Computed values

Q: What does HSE06 give for cubic ScN (ε_[111] = +1.5%, uniaxial)?
A: The calculated band gap is 0.88 eV.
Measurements on unstrained ScN (rock salt, Fm-3m) find a band gap of 1.2 eV (ARPES).

Task: estimate the TM result for rock-salt GaN (Fm-3m) (+3% biaxial strain in the (110) plane).
Answer: energy relative to the unstrained cell 23.38 meV/atom and mean in-plane stress, positive in tension 13.57 GPa

Task: estimate the r2SCAN result for IrPTe (P213).
Answer: energy of formation -0.59 eV/atom

Q: What does r2SCAN give for BeZnTe2 (R3m) (+1.5% biaxial strain in the (0001) plane)?
A: The calculated smallest direct gap is 2.422 eV.

Q: What does r2SCAN give for orthorhombic SrCuO2 (-3% equibiaxial strain in (010))?
A: The lattice constant a is 3.489 Å, the lattice constant b is 16.45 Å, the lattice constant c is 3.814 Å, the density is 5.556 g/cm³, the mean distance to the nearest neighbour is 2.066 Å and the shortest distance from O to its first shell of neighbours is 1.906 Å.
Measurements on SrCuO2 (orthorhombic, zigzag Cu-O chains, Cmcm) find a = 3.574, b = 16.332, c = 3.911 Å (powder X-ray diffraction, on the paper's own axes). Measurements on unstrained SrCuO2 (Cmcm) find a density of 5.32 g/cm³ (single crystal, X-ray density).

Q: What does r2SCAN give for Cd2 Hg3 S3 Se2 (No. 44) (-2.4% equibiaxial strain in (001))?
A: The longest distance from Hg to its first shell of neighbours is 2.655 Å and the strain normal to the (001) plane is 3.586 %.

Task: estimate the LDA result for Cs1 I3 K2 (No. 164).
Answer: elastic Debye temperature 128.0 K

Task: estimate the AM05 result for BeO2 (Pa-3) (+2% biaxial strain in the (001) plane).
Answer: lowest optical phonon at the zone centre (negative if imaginary) 287.1 cm⁻¹, mean electronic relative permittivity 3.784 and long-wavelength refractive index (mean over directions) 1.945

Task: estimate the LC-ωPBE result for LaSF (R-3m).
Answer: calculated band gap 8.89 eV
In experiments on LaSF (P4/nmm), the band gap is 2.8 eV (optical absorption edge).

Q: What does HSE06 give for TaRhSn (F-43m) (+1.5% biaxial strain in the (001) plane)?
A: The calculated smallest direct gap is 1.894 eV.

Q: What does r2SCAN give for Ir3 La1 Ti2 (No. 123)?
A: The volume is 17.2 Å³/atom.

Task: estimate the PET-OMAD-S+D3(BJ) (machine-learned potential) result for Al1 As3 Ga1 In1 (No. 44).
Answer: shear modulus (Hill average) 30.45 GPa, Young's modulus (Hill average) 79.22 GPa, Poisson's ratio (Hill average) 0.301, Vickers hardness (empirical estimate) 4.598 GPa, longitudinal speed of sound in a polycrystal 4.588 km/s and transverse speed of sound in a polycrystal 2.449 km/s

Task: estimate the LDA result for Hf1 Nb2 Se6 (No. 162).
Answer: lowest optical phonon at the zone centre (negative if imaginary) 90.51 cm⁻¹

Task: estimate the PBEsol result for wakefieldite (YVO4).
Answer: mean electronic relative permittivity 4.302, long-wavelength refractive index (mean over directions) 2.074 and birefringence (extraordinary less ordinary index) 0.209
As measured, it has a refractive index of 2.1 (tetragonal, single crystal, average index) and a size of the birefringence of 0.2225 (single crystal, at 633 nm, 298 K).

Task: estimate the HSE06+D3 result for ordered Sr0.5Ca0.5I2 (No. 10) (+2% equibiaxial strain in (100)).
Answer: longest distance from I to its first shell of neighbours 3.303 Å and strain normal to the (100) plane -1.766 %

Task: estimate the PBEsol result for LaHfP2 (R-3m).
Answer: bulk modulus 111 GPa

Task: estimate the r2SCAN result for GeAs2STe3 (R3m) (on the lattice of GeSb2STe3).
Answer: calculated band gap 0.00 eV

Task: estimate the r2SCAN result for Mo1 V5 (No. 65).
Answer: volume 13.6 Å³/atom

Q: What does MACE-MPA-0 (machine-learned potential) give for Ag1 Br1 I5 Na2 Y1 (No. 1)?
A: The elastic Debye temperature is 86.47 K.

Q: What does MACE-MPA-0 (machine-learned potential) give for Li1 Lu1 Ni1 Sn1 (No. 216)?
A: The lowest optical phonon at the zone centre (negative if imaginary) is 145.5 cm⁻¹.

Q: What does HSE06 give for O6 Ra2 Sb1 Y1 (No. 71) (lattice parameters set to Ra2YBiO6 values)?
A: The calculated smallest direct gap is 4.734 eV.

Task: estimate the r2SCAN result for Al1 B2 Ga1 Ta2 (No. 6).
Answer: density 10.68 g/cm³, mean distance to the nearest neighbour 2.226 Å, mean distance from Al to its 9 nearest neighbours 2.703 Å and mean distance from Ga to its 9 nearest neighbours 2.705 Å

Q: What does r2SCAN give for C5 Si4 Ti1 (No. 156)?
A: The static permittivity is 13.2.

Q: What does LDA (VWN) give for BaZrN2 (P4/nmm)?
A: The calculated smallest direct gap is 0.988 eV.
Measurements on BaZrN2 (P4/nmm) find a smallest direct gap of 1.99 eV (298 K, diffuse reflectance).

Q: What does SG4 give for Cl6 Na1 Rb2 Tl1 (No. 148)?
A: The volume is 29.5 Å³/atom.

Q: What does r2SCAN give for Ge2 V2 Y1 (No. 139) (remark: doubtful)?
A: The Drude plasma energy (along c) is 1.055 eV.

Task: estimate the OFR2 result for Mn3Fe2 (P4/mmm) (remark: doubtful: it includes the strain energy of another functional's geometry).
Answer: energy of formation 0.08 eV/atom

Task: estimate the r2SCAN result for Sr2SbBr (R-3m).
Answer: lattice constant a 4.806 Å, lattice constant c 22.27 Å, density 4.215 g/cm³ and mean distance to the nearest neighbour 3.293 Å

Q: What does HSE06 give for Al1 Au1 S2 (No. 122)?
A: The energy of formation is -0.71 eV/atom.

Q: What does r2SCAN give for RhPt2Sn (P4/mmm)?
A: The volume is 15.8 Å³/atom.

Task: estimate the PBEsol+SOC result for Mg2Si2P2SbAs (P1) (remark: doubtful: it includes the strain energy of another functional's geometry).
Answer: energy of mixing from MgSiPAs and MgSiPSb in the Cc structure 8.267 meV/atom

Task: estimate the HSE06 result for Mg1 P2 Rb4 (No. 166).
Answer: calculated smallest direct gap 1.160 eV